DFT results

In6PAs5 in R3
functional: SCAN+rVV10
absorption edge at α = 10 μm⁻¹: 1.932 eV
R(589 nm): 35.75 %
n(589 nm): 3.815
imaginary refractive index (589 nm): 0.752
n(193 nm): 1.197
imaginary refractive index (193 nm): 2.383

rutile IrO2
functional: LDA
electronic DOS in a window of about ±0.2 eV centered on the Fermi energy: 0.450 states/eV per atom

InGaAsSb in P4/mmm
functional: r²SCAN
electronic DOS in a window of about ±0.2 eV centered on the Fermi energy: 0.545 states/eV per atom
⟨v_F⟩: 8.186 10⁵ m/s

Bi12HfO20 in I23, +3.6% biaxial strain in the (001) plane, other dimensions held
functional: r²SCAN
directionally averaged hole effective mass (harmonic mean): 1.485 m_e
strain energy E_s: 16.57 meV atom⁻¹
mean biaxial stress (tension positive): 4.397 GPa

Nb4SnC3 in P63/mmc
functional: r²SCAN
theoretical density: 8.083 g/cm³
average nearest-neighbour interatomic distance: 2.306 Å
lattice parameter a: 3.188 Å
c lattice constant: 24.58 Å
average distance from the Sn site to its 12 nearest neighbors: 3.102 Å

PdZrF6 in R-3, at 6 GPa
functional: r²SCAN
average volume per atom: 12.8 Å3/atom

Cd2STe in Pmc21
functional: Stillinger-Weber (force field)
G_VRH: 26.94 GPa
VRH-averaged elastic modulus E: 68.41 GPa
polycrystalline Poisson's ratio ν (Hill average): 0.270
longitudinal acoustic velocity (polycrystalline average): 3.946 km/s
polycrystalline transverse sound velocity: 2.216 km/s
Debye temperature from elastic constants: 238.7 K

Cd2Mg4Se3Te3 in P3m1
functional: PBEsol
stiffness matrix element C13: 29.35 GPa
stiffness matrix element C33: 68.63 GPa
stiffness matrix element C44: 11.39 GPa
polycrystalline Poisson's ratio ν (Hill average): 0.356
longitudinal acoustic velocity (polycrystalline average): 3.740 km/s
polycrystalline transverse sound velocity: 1.768 km/s

Mg2LaAs2 in P-3m1
functional: mBEEF
average volume per atom: 23.8 Å3/atom

NbFe2Ni8 in C2/m
functional: HSE06
remark: doubtful: it includes the strain energy of another functional's geometry
formation enthalpy: -0.14 eV per atom

Ta2Nb2SiC2 in R3m, R3m order with 29% unlike pairs
functional: PBEsol
formation enthalpy: -0.50 eV per atom

SnGe2SiO8 in Cmmm, -0.8% uniaxial strain along [010]
functional: r²SCAN
lattice parameter a: 6.213 Å
lattice constant b: 6.286 Å
c lattice constant: 5.862 Å
theoretical density: 6.093 g/cm³
average nearest-neighbour interatomic distance: 1.853 Å
smallest first-neighbour distance of germanium: 1.897 Å

Ta2Te9 in C2/c
functional: HSE03
calculated minimum direct band gap: 0.652 eV

C14H22CuN4 in P-1, at 1 GPa
functional: r2SCAN+D3(BJ)
average volume per atom: 7.6 Å3/atom
expt.: C14H22CuN4 (P-1) at ambient pressure: volume 8.91 Å³/atom (173 K, diffraction)

VRe in P21/m
functional: r²SCAN
electronic DOS in a window of about ±0.2 eV centered on the Fermi energy: 0.528 states/eV per atom
⟨v_F⟩: 5.582 10⁵ m/s

Mg2MnSe3 in Imm2, spins up-up-down
functional: HSE06
maximum atom-resolved spin moment: 4.462 Bohr magnetons
energy relative to the ferromagnetically initialized state: -18.82 meV per Mn atom